C17H16N2O (P1): calculated and measured properties

Volume
- calculated, r2SCAN+rVV10: 8.67 Å³/atom
- lab: 9.36 Å³/atom (293 K, diffraction)